First-principles data

r2SCAN meta-GGA gives tin-site silicon (Si<sub>Sn</sub>) in stannite-type copper cadmium tin sulfide (1 in 4) a computed largest spacing between adjacent energy levels near the Fermi level of 0.540 eV and a computed E<sub>LUMO</sub> − E<sub>HOMO</sub> of 0.540 eV. Experimentally, undoped Cu2CdSnS4 (I-42m) has a band gap of 1.38 eV.
r2SCAN+rVV10 predicts that thallium-site lead (Pb<sub>Tl</sub>) in cesium mercury thallium chloride (CsHgTlCl<sub>6</sub>) in P312, #149 (1 in 6) has a computed largest spacing between adjacent energy levels near the Fermi level of 1.419 eV and a computed E<sub>LUMO</sub> − E<sub>HOMO</sub> of 0.401 eV.
PBEsol0 predicts that sulfur-site arsenic (As<sub>S</sub>) in ordered Mg<sub>0.25</sub>Cd<sub>0.5</sub>Hg<sub>0.25</sub>S in I-42m, #121 (1 in 16) (remark: doubtful: the run may have ended in a false, metastable or unconverged electronic or spin state) has a computed largest spacing between adjacent energy levels near the Fermi level of 1.018 eV and a computed E<sub>LUMO</sub> − E<sub>HOMO</sub> of 0.000 eV.
HSE06 hybrid DFT predicts that selenium-site antimony (Sb<sub>Se</sub>) (4-fold site) in rubidium thorium silver selenide (Rb<sub>2</sub>ThAg<sub>2</sub>Se<sub>4</sub>) in C2/m, #12 (12.5% Sb) (remark: doubtful) has a computed largest spacing between adjacent energy levels near the Fermi level of 0.991 eV, a net μ<sub>spin</sub> per cell of 0.000 Bohr magnetons and a maximum site-projected spin moment of 0.000 Bohr magnetons.
DFT-LDA predicts that nitrogen-site fluorine (F<sub>N</sub>) (next to 1 C) in copper(I) dicyanamide in Cmcm, #63 (4.17% F) has a computed largest spacing between adjacent energy levels near the Fermi level of 2.379 eV and a computed E<sub>LUMO</sub> − E<sub>HOMO</sub> of 2.379 eV.
HSE06 hybrid DFT gives a neutral arsenic-site vacancy (V<sub>As</sub>) (site 1 of 4) in ordered AlP<sub>0.5</sub>As<sub>0.5</sub> in R3m, #160 (48-atom cell) a computed largest spacing between adjacent energy levels near the Fermi level of 0.851 eV, a computed E<sub>LUMO</sub> − E<sub>HOMO</sub> of 0.000 eV, a net μ<sub>spin</sub> per cell of 1 Bohr magnetons and a maximum site-projected spin moment of 0.073 Bohr magnetons.
r2SCAN+rVV10 predicts that HgAsP in P3m1, #156 has a computed largest spacing between adjacent energy levels near the Fermi level of 0.517 eV and a computed E<sub>LUMO</sub> − E<sub>HOMO</sub> of 0.517 eV.
HISS gives a sheet of YZnPS a computed largest spacing between adjacent energy levels near the Fermi level of 2.207 eV and a computed E<sub>LUMO</sub> − E<sub>HOMO</sub> of 2.207 eV.
r2SCAN+D3(BJ) gives Sn substituting for V in NaCaVO4 in Cmcm (1 in 4) a computed largest spacing between adjacent energy levels near the Fermi level of 3.475 eV and a computed E<sub>LUMO</sub> − E<sub>HOMO</sub> of 0.000 eV.
r2SCAN+rVV10 predicts that nickel-site aluminum (Al<sub>Ni</sub>) in barium nickel oxide (Ba<sub>3</sub>NiO<sub>4</sub>) in R-3c, #167 (1 in 4) (remark: doubtful: the run may have ended in a false, metastable or unconverged electronic or spin state) has a computed largest spacing between adjacent energy levels near the Fermi level of 1.051 eV and a computed E<sub>LUMO</sub> − E<sub>HOMO</sub> of 0.000 eV.
HSE06 hybrid DFT gives selenium-site phosphorus (P<sub>Se</sub>) (next to 4 Zn) in ordered Hg<sub>0.25</sub>Zn<sub>0.75</sub>S<sub>0.25</sub>Se<sub>0.75</sub> in P1, #1 (1 in 12) a computed largest spacing between adjacent energy levels near the Fermi level of 1.454 eV and a computed E<sub>LUMO</sub> − E<sub>HOMO</sub> of 0.000 eV.
GGA-PBEsol predicts that a neutral oxygen interstitial (O<sub>i</sub>) in gallium aluminum antimonide (Ga<sub>5</sub>AlSb<sub>6</sub>) in Pmm2, #25 (24-atom cell) has a computed largest spacing between adjacent energy levels near the Fermi level of 0.243 eV and a computed E<sub>LUMO</sub> − E<sub>HOMO</sub> of 0.243 eV.
LC-ωPBE gives silver-site platinum (Pt<sub>Ag</sub>) in magnesium silver gallium selenide (Mg<sub>2</sub>AgGaSe<sub>4</sub>) in I-42m, #121 (1 in 8) a computed largest spacing between adjacent energy levels near the Fermi level of 6.339 eV, a computed E<sub>LUMO</sub> − E<sub>HOMO</sub> of 6.339 eV, a net μ<sub>spin</sub> per cell of 1 Bohr magnetons and a maximum site-projected spin moment of 0.663 Bohr magnetons.
HSE06 hybrid DFT gives aluminum-site germanium (Ge<sub>Al</sub>) in aluminum vanadate in P2/c, #13 (1 in 4) a computed largest spacing between adjacent energy levels near the Fermi level of 2.263 eV, a computed E<sub>LUMO</sub> − E<sub>HOMO</sub> of 2.263 eV, a net μ<sub>spin</sub> per cell of 1 Bohr magnetons and a maximum site-projected spin moment of 0.828 Bohr magnetons.
DD-PBE0 gives oxygen-site sulfur (S<sub>O</sub>) (6-fold site) in barium lutetium oxide (Ba<sub>2</sub>Lu<sub>2</sub>O<sub>5</sub>) in P4/mmm, #123 (1 in 20) a computed largest spacing between adjacent energy levels near the Fermi level of 3.849 eV and a computed E<sub>LUMO</sub> − E<sub>HOMO</sub> of 3.849 eV.
TASK predicts that Rb<sub>2</sub>Sb<sub>2</sub>Al<sub>2</sub>O<sub>7</sub> in P-3m1, #164 has a computed largest spacing between adjacent energy levels near the Fermi level of 4.970 eV and a computed E<sub>LUMO</sub> − E<sub>HOMO</sub> of 4.970 eV.
HSE06 hybrid DFT predicts that N substituting for P (site 1 of 2) in Ga7P2As3Sb2 in R3m (25% N) has a computed largest spacing between adjacent energy levels near the Fermi level of 0.202 eV and a computed E<sub>LUMO</sub> − E<sub>HOMO</sub> of 0.202 eV.
GGA-PBEsol gives cesium silver iodide (Cs<sub>4</sub>AgI<sub>3</sub>) in Cmmm, #65 a computed largest spacing between adjacent energy levels near the Fermi level of 2.234 eV and a computed E<sub>LUMO</sub> − E<sub>HOMO</sub> of 2.234 eV.
BEEF-vdW gives scandium-site titanium (Ti<sub>Sc</sub>) (site 1 of 2) in scandium gallium oxide (ScGaO<sub>3</sub>) in R3, #146 (1 in 8) a computed largest spacing between adjacent energy levels near the Fermi level of 3.321 eV and a computed E<sub>LUMO</sub> − E<sub>HOMO</sub> of 0.402 eV.
GGA-PBEsol gives a neutral Mg-on-Zn antisite (site 1 of 5) in Mg3Zn5S7Se in P3m1 (48-atom cell) a computed largest spacing between adjacent energy levels near the Fermi level of 1.737 eV and a computed E<sub>LUMO</sub> − E<sub>HOMO</sub> of 1.737 eV.
HSE06 hybrid DFT gives InAl2P2As in Cm a computed largest spacing between adjacent energy levels near the Fermi level of 2.192 eV and a computed E<sub>LUMO</sub> − E<sub>HOMO</sub> of 2.192 eV.
GGA-PBEsol predicts that a neutral aluminum-site vacancy (V<sub>Al</sub>) (site 4 of 5) in Ga<sub>2</sub>Al<sub>5</sub>PAs<sub>6</sub> in Cm, #8 (28-atom cell) has a computed largest spacing between adjacent energy levels near the Fermi level of 0.829 eV and a computed E<sub>LUMO</sub> − E<sub>HOMO</sub> of 0.000 eV.
r2SCANh gives copper-site aluminum (Al<sub>Cu</sub>) in copper lead fluoride (CuPbF<sub>6</sub>) in P-1, #2 (1 in 4) (remark: doubtful) a computed largest spacing between adjacent energy levels near the Fermi level of 1.106 eV and a computed E<sub>LUMO</sub> − E<sub>HOMO</sub> of 1.106 eV.
AM05 predicts that a neutral bromine interstitial (Br<sub>i</sub>) in rubidium gold bromide (Rb<sub>4</sub>AuBr<sub>3</sub>) in Cmmm, #65 (32-atom cell) has a computed largest spacing between adjacent energy levels near the Fermi level of 2.000 eV and a computed E<sub>LUMO</sub> − E<sub>HOMO</sub> of 0.451 eV.
HSE06 hybrid DFT predicts that B<sub>5</sub>N<sub>3</sub>As<sub>2</sub> in Cm, #8 has a computed largest spacing between adjacent energy levels near the Fermi level of 0.762 eV and a computed E<sub>LUMO</sub> − E<sub>HOMO</sub> of 0.762 eV.
HSE06 hybrid DFT predicts that tellurium-site phosphorus (P<sub>Te</sub>) (next to 5 La and 1 Te) in La<sub>3</sub>NTe<sub>3</sub> in C2/m, #12 (8.33% P) has a computed largest spacing between adjacent energy levels near the Fermi level of 1.114 eV, a computed E<sub>LUMO</sub> − E<sub>HOMO</sub> of 1.114 eV, a net μ<sub>spin</sub> per cell of 1 Bohr magnetons and a maximum site-projected spin moment of 0.387 Bohr magnetons.
HSE06 hybrid DFT predicts that cesium mercury phosphide (Cs<sub>4</sub>HgP<sub>2</sub>) in R-3m, #166 has a computed largest spacing between adjacent energy levels near the Fermi level of 1.387 eV and a computed E<sub>LUMO</sub> − E<sub>HOMO</sub> of 1.387 eV.
WC predicts that barium-site lutetium (Lu<sub>Ba</sub>) (site 1 of 2) in barium titanium tin oxide (Ba<sub>3</sub>TiSn<sub>2</sub>O<sub>9</sub>) in P-3m1, #164 (1 in 6) has a computed largest spacing between adjacent energy levels near the Fermi level of 2.212 eV and a computed E<sub>LUMO</sub> − E<sub>HOMO</sub> of 0.000 eV.
HSE06 hybrid DFT gives mercury-site indium (In<sub>Hg</sub>) (next to 3 Se and 1 Te) in ordered Hg<sub>0.5</sub>Zn<sub>0.5</sub>Se<sub>0.5</sub>Te<sub>0.5</sub> in R3m, #160 (1 in 8) a computed largest spacing between adjacent energy levels near the Fermi level of 0.406 eV and a computed E<sub>LUMO</sub> − E<sub>HOMO</sub> of 0.000 eV.
HSE06 hybrid DFT gives scandium-site chromium (Cr<sub>Sc</sub>) in yttrium scandate in Pnma, #62 (1 in 8) a computed largest spacing between adjacent energy levels near the Fermi level of 4.976 eV, a computed E<sub>LUMO</sub> − E<sub>HOMO</sub> of 4.976 eV, a net μ<sub>spin</sub> per cell of 3 Bohr magnetons and a maximum site-projected spin moment of 2.605 Bohr magnetons. Measurements on YScO3 (amorphous) find a band gap of 6.0 eV (film).
DFT-LDA predicts that thallium-site lead (Pb<sub>Tl</sub>) in rubidium sodium thallium fluoride (Rb<sub>2</sub>NaTlF<sub>6</sub>) in Fm-3m, #225 (1 in 4) has a computed largest spacing between adjacent energy levels near the Fermi level of 2.845 eV and a computed E<sub>LUMO</sub> − E<sub>HOMO</sub> of 0.084 eV.
HSE06 hybrid DFT predicts that Na<sub>16</sub>SbSe<sub>15</sub> in P3m1, #156 has a computed largest spacing between adjacent energy levels near the Fermi level of 0.325 eV, a computed E<sub>LUMO</sub> − E<sub>HOMO</sub> of 0.000 eV and a maximum site-projected spin moment of 0.440 Bohr magnetons.